Calculated properties

crystal & space group & system & measured & theory & remark & result \\
\hline
tetragonal Cs2MgSnTe4 & #121 & - & - & PET-OMat-S (machine-learned potential) & - & cell volume per atom 41.5 A^3/atom \\
Hg7S2Te5 & R3m & - & - & PET-MAD-S 1.6 (machine-learned potential) & without LO-TO splitting & top zone-centre optical mode 243 cm^-1 \\
hexagonal TiZnAl & #187 & - & - & PBEsol & - & electrical resistivity at 300 K 28.5 μΩ·cm \\
Al3N2Sb & P3m1 & - & - & TPSS & - & average DOS within approximately ±0.2 eV of the Fermi level 0.199 states/eV per atom \\
tetragonal ordered Cd0.8Hg0.2Te & #119 & - & - & r²SCAN & - & lattice parameter a 4.648 Å; lattice parameter c 32.70 Å; mass density 6.058 g cm⁻³; ⟨dNN⟩ 2.840 Å \\
hexagonal Nb2CuAg3 & #187 & - & - & HSE06 & - & ΔEf 0.26 eV atom⁻¹ \\
rhombohedral YCuOS & #166 & - & - & HSE06 & doubtful & effective mass of electrons 0.39 m_e \\
trigonal silver fulminate (AgNCO) & - & - & volume 16.27 Å³/atom (diffraction) & r²SCAN & - & cell volume per atom 16.5 A^3/atom \\
tetragonal CaZn2Ag2 & #139 & - & - & r²SCAN & - & ρλ along the c-axis 10.09 10⁻¹⁶ Ω m² \\
rhombohedral LiRuBi2O6 & #146 & - & - & PBEsol+DMFT & not the ground state & largest screened d-shell local moment in the paramagnetic phase 2.286 μ_B; largest instantaneous d-electron local moment 2.609 μ_B \\
rhombohedral CuNiSn4 & #166 & - & - & HSE06 & - & average DOS within approximately ±0.2 eV of the Fermi level 0.304 states/eV per atom \\
BaPtZnIn & Cm & - & - & PBEsol & - & average DOS within approximately ±0.4 eV of the Fermi level 0.574 states/eV per atom \\
trigonal ordered PbGe0.5Sn0.5 & #156 & under biaxial strain of -1.6% in the (0001) plane & - & HSE03 & doubtful & energy difference ΔE with respect to the unstrained lattice 4.683 meV atom⁻¹ \\
cubic PtPdNi4 & #216 & - & - & PBEsol & - & mass density 12.46 g cm⁻³; ⟨dNN⟩ 2.462 Å; lattice parameter a 6.588 Å; Pt-site bond length averaged over the 16 nearest neighbours 2.761 Å \\
monoclinic Ba2CaPbTe4 & #10 & - & - & LDA & - & calculated VBM–CBM gap 1.52 eV \\
rhombohedral In3Al2As3Sb2 & #160 & - & - & PBEsol & - & lowest zone-center optical phonon frequency (negative if imaginary) 27.88 cm^-1; orientation-averaged phonon thermal conductivity at room temperature 8.808 W m⁻¹ K⁻¹; κ_lat ⊥ c at room temperature 10.82 W m⁻¹ K⁻¹; directionally averaged lattice thermal conductivity at room temperature without isotope scattering 8.841 W m⁻¹ K⁻¹ \\
tetragonal Ba2CrVSO5 & #107 & - & - & r²SCAN & not the ground state & lowest zone-center optical phonon frequency (negative if imaginary) -198.4 cm^-1 \\
tetragonal ZrIrNiSi2 & #119 & lattice fixed to that of ZrCoNiSi2 & - & SevenNet-0 (machine-learned potential) & - & lowest zone-center optical phonon frequency (negative if imaginary) 119.8 cm^-1 \\
rhombohedral Ca2AgO6I & #146 & ε_[1-100] = +1.5%, uniaxial & - & PBEsol & - & lattice parameter c 15.14 Å; mass density 4.734 g cm⁻³; ⟨dNN⟩ 2.016 Å; shortest Ag nearest-neighbour distance 2.202 Å; maximum first-shell Ag–neighbour separation r_max 2.217 Å; mean transverse strain ε_trans -0.694 % \\
tetragonal HfZr2TiO8 & #121 & under biaxial strain of -1% in the (001) plane & - & GW (G0W0 from r²SCAN) & - & calculated lowest direct band-gap energy E_dir 5.756 eV \\
Ti3C2Al MAX phase & - & - & - & PBEsol & - & average DOS within approximately ±0.4 eV of the Fermi level 0.319 states/eV per atom \\
monoclinic In3AlSb2As2 & #5 & 0.5 GPa & - & DD-r²SCANH+SOC & - & calculated VBM–CBM gap 0.76 eV \\
orthorhombic Fe2BiSbO8 & #71 & - & - & SevenNet-0 (machine-learned potential) & - & lowest zone-center optical phonon frequency (negative if imaginary) 68.28 cm^-1 \\
rhombohedral Li2B & #166 & - & - & PBEsol & - & cell volume per atom 14.2 A^3/atom \\
monoclinic strontium peroxide & #15 & under biaxial strain of -2.25% in the (001) plane & unstrained SrO2 (I4/mmm): volume 13.76 Å³/atom (diffraction) & r²SCAN & - & cell volume per atom 14.7 A^3/atom \\
hexagonal HfCuIn & #186 & - & - & WC & - & cell volume per atom 18.1 A^3/atom \\
hexagonal Al5C3N & #186 & under biaxial strain of +2% in the (0001) plane & - & r²SCAN & - & energy difference ΔE with respect to the unstrained lattice 12.14 meV atom⁻¹; mean in-plane normal stress in the tension-positive convention 8.270 GPa \\
rhombohedral RbCd2BO3BrCl & #146 & - & - & HISS & - & polycrystalline longitudinal elastic wave velocity vl 3.336 km s⁻¹; transverse sound velocity vt of the polycrystalline aggregate 1.670 km s⁻¹; θD from the mean sound velocity 187.5 K \\
orthorhombic SrPtO3 & #63 & - & - & r²SCAN & - & ΔEf -1.75 eV atom⁻¹ \\
monoclinic RbNaMgO2 & #15 & - & - & r²SCAN+D3(BJ) & without LO-TO splitting & top zone-centre optical mode 586 cm^-1 \\
orthorhombic NbTa2MoB4 & #38 & - & - & PET-MAD-S 1.6 (machine-learned potential) & - & ΔEf -0.79 eV atom⁻¹ \\
hexagonal ZrWN2 & #187 & - & - & PBEsol & - & average DOS within approximately ±0.2 eV of the Fermi level 0.386 states/eV per atom; mean Fermi speed 6.187 10⁵ m/s \\